First-principles data

wurtzite CdS (P63mc), Mn substituting for Cd, 5.56% Mn by DFT (LDA) → net spin moment of the cell 5.001 μB, largest spin moment on one atom 4.065 μB
antiperovskite Ni3CdC (Pm-3m), Ga substituting for Cd, 1 in 8 by DFT-PBEsol → substitution energy -0.99 eV
TiMg (Pm-3m, cubic) by PET-OMat-S (machine-learned potential) → volume 18.8 Å³/atom
AuAgIn (F-43m), (110) surface, 11.3 Å film by PBE+D4 → density of states within about 0.2 eV of the Fermi level 0.395 states/eV per atom
La2ScInO6 (P2_1/c, monoclinic) by DFT-PBE (remark: doubtful: it includes the strain energy of another functional's geometry) → formation energy -3.00 eV/atom
MnFe2Co2 (Immm), (001) surface, 12.3 Å film by PET-OMat-S (machine-learned potential) → surface energy 2.64 J/m2
wurtzite GaP by WC → volume 20.6 Å³/atom [measured: GaP (F-43m): volume = 20.24 Å³/atom (diffraction)]
LaAlO3 (Imma), Bi substituting for La, 1 in 8 by rSCAN (remark: doubtful: it includes the strain energy of another functional's geometry) → substitution energy 7.00 eV
fcc Ni, (111) surface plane, 12.2 Å thick layer by RPBE → magnetic moment 0.67 μB/atom
PbSn3O4 (P4mm, tetragonal) by PBE+D3(BJ) → lattice constant a 5.486 Å, lattice constant c 4.838 Å, density 7.153 g/cm³, mean distance to the nearest neighbour 2.249 Å, mean spacing of the layers 4.838 Å
InAs (Pa-3, cubic), (001) surface plane, 11.3 Å thick layer by HSE03 → computed smallest direct gap 0.722 eV [measured: bulk InAs (cubic, F-43m): band gap = 0.36 eV (300 K)]
Ga4Se3S (P3m1), Te substituting for Se (site 2 of 3), 1 in 12 by PBE+D3(BJ) → substitution energy 0.71 eV
B20 MnSi, (001) surface plane, 4.4 Å thick layer by MACE-MPA-0 (machine-learned potential) → surface energy 1.83 J/m2
Si3Ge (Cc, monoclinic), (010) surface plane, d_slab = 10.1 Å, hydrogen termination by DFT-PBE → distance between the film's outermost nuclei other than H 8.006 Å, shortest distance between two atoms other than H 2.319 Å
Li8P2BrCl (P2/m, monoclinic), v(P)^0 (site 2 of 2), 24-atom host supercell by DFT-HSE06 → computed widest gap near the Fermi level 0.992 eV, computed gap between filled and empty levels 0.000 eV
AuCuSn2 (P-6m2), Bi substituting for Sn (next to 6 Au), 1 in 16 by PBE+D3(BJ) (remark: doubtful: it includes the strain energy of another functional's geometry) → substitution energy 0.54 eV